DFT results

Measurements on SnSe (orthorhombic layered Pmcn, Pnma) find a smallest direct gap of 1.05 eV (300 K, polarised white-light reflection/transmission). β-tin selenide was studied in HSE06, where its computed smallest direct band-gap energy Eg,dir equals 0.72 eV.

Ge3 Sc2 Te1 in Cmcm was studied in r²SCAN, where its ρ equals 5.92 g/cm³, its decomposition energy ΔEd (compound minus competing phases) equals 86 meV/atom, its energy of cohesion equals 4.38 eV atom⁻¹ and its DOS at the Fermi level equals 0.39 per eV per atom.

Within r2SCAN+rVV10, PtIn2O4 in P21/c is found to have a G of 60 GPa and a Young modulus of 161 GPa.

Within r²SCAN, La12 Na1 O24 Sn2 V1 in R-3 (remark: the magnetic order is undecided) is found to have a largest atomic magnetic moment of 1.59 μ_B, a magnetisation μ0M of 0.03 T and an energy gain of the FM state over the most stable alternative spin configuration of 0.0 meV per magnetic atom.

hexagonal chromium disilicide was studied in r²SCAN, where its magnetic moment per atom equals 0.00 μB/atom.

In experiments on As1 O1 Sm1 Zn1 (P4/nmm), the band gap is 1.9 eV (optical). Within HSEsol, As1 O1 Sm1 Zn1 in R-3m (remark: 4f levels left out) is found to have a computed smallest direct band-gap energy Eg,dir of 1.63 eV and a computed electronic band gap Eg with SOC included of 1.34 eV.

The (1 1 -1) facet of ordered CuGa0.5Al0.5SeS in C2 was studied in r2SCAN+rVV10, where its electron affinity (semilocal DFT) equals 4.01 eV and its depth of the valence band maximum below the vacuum level in semilocal DFT equals 5.38 eV.

The (1 0 1) facet of Cu1 Nd1 Zn1 in Pnma was studied in r²SCAN, where its molecular N2 adsorption energy (DFT, r2SCAN) equals -0.78 eV.

Within RPBE, the (2 0 1) facet of Cu1 Ni3 Zn4 in P4/mmm (remark: relaxed again to a volume 8% larger than its try's) is found to have a DFT-RPBE adsorption energy E_ads of H of -0.35 eV, a RPBE-calculated adsorption energy E_ads for CH3 of 1.07 eV and a ΔE(*H) − ΔE(*CH3) (GGA-RPBE) of -1.42 eV.

The (01-14) facet of ordered Ga2Ge0.5Si0.5Te2 in P3m1 was studied in r2SCAN+rVV10 (remark: may be polar), where its surface energy equals 0.70 J/m².

Within r²SCAN, CuMg13HfTaMo4N20 in P21 is found to have a ρ of 4.53 g/cm³, a decomposition energy ΔEd (compound minus competing phases) of 64 meV/atom and an energy of cohesion of 4.98 eV atom⁻¹.

Within r²SCAN, the (2 0 -1) facet of Co2 Sc1 Si2 Zr1 in P2_1/m is found to have a surface energy of 2.10 J/m².

Within r2SCAN+rVV10, Ba2 Ce1 N2 in R-3m is found to have a ρ of 5.84 g/cm³, a decomposition energy ΔEd (compound minus competing phases) of 36 meV/atom, an energy of cohesion of 4.72 eV atom⁻¹ and a DOS at the Fermi level of 0.81 per eV per atom.

Be1 Ca1 Cd11 O24 Zn11 in P1 (pH: 7) was studied in a Pourbaix diagram (r2SCAN, with tabulated energies of ions and oxides), where its Pourbaix decomposition energy at pH 7 and 1.23 V equals 0.26 eV atom⁻¹, its atomic fraction lost to dissolution or gas evolution at pH 7 and 1.23 V (excluding O and H) equals 96 % and its volume of O-bearing solid corrosion products normalized to the volume of material consumed (pH 7, 1.23 V) equals 0.0.

K1 O3 Te1 in Fm-3m was studied in HSE06, where its computed bandgap equals 0.54 eV.

Measurements on CdCO3 (R-3c) find a bulk modulus of 97 GPa (calcite structure, powder, 300 K, high-pressure energy-dispersive XRD). calcite-type cadmium carbonate was studied in r²SCAN, where its B0 equals 107 GPa.

Cd1 Mg7 O32 S7 W1 in Cm was studied in r2SCAN0, where its computed bandgap equals 7.86 eV.

Within r2SCAN+rVV10, RhPdZnIn in F-43m is found to have a ρ of 10.71 g/cm³, a decomposition energy ΔEd (compound minus competing phases) of 37 meV/atom, an energy of cohesion of 4.18 eV atom⁻¹ and a DOS at the Fermi level of 0.53 per eV per atom.

Within r²SCAN, Au5 Ba3 Mg1 in P6_3/mcm is found to have a volume per atom of 28.5 Å³/atom.

Within r²SCAN, Pa1 Ru3 in Pm-3m is found to have a volume per atom of 16.2 Å³/atom.

Within r²SCAN, Cr1 K4 Mg1 Mo2 O12 in P-3 (element: Li) is found to have a mean lithium binding energy at interstitial sites of 1.91 eV, an average Li intercalation voltage of 1.91 V, a relative volume change on filling with lithium of -1.5 %, an inserted Li per f.u. of 1 and an energy above competing phases after full Li insertion of 74 meV/atom.

Within an estimate of Ce³⁺'s light (r2SCAN+U ΔSCF and a learned potential's force constants, scaled to measurement), LiBaAl3N4 in I4/m is found to have an estimated Ce³⁺ 5d→4f emission energy of 1.86 eV.

Within r²SCAN, La1 Mo2 O8 Tl1 in I-4 is found to have a volume per atom of 15.4 Å³/atom.

Within r²SCAN, Be3 Ni4 Si1 in R-3m is found to have a magnetic moment per atom of 0.00 μB/atom.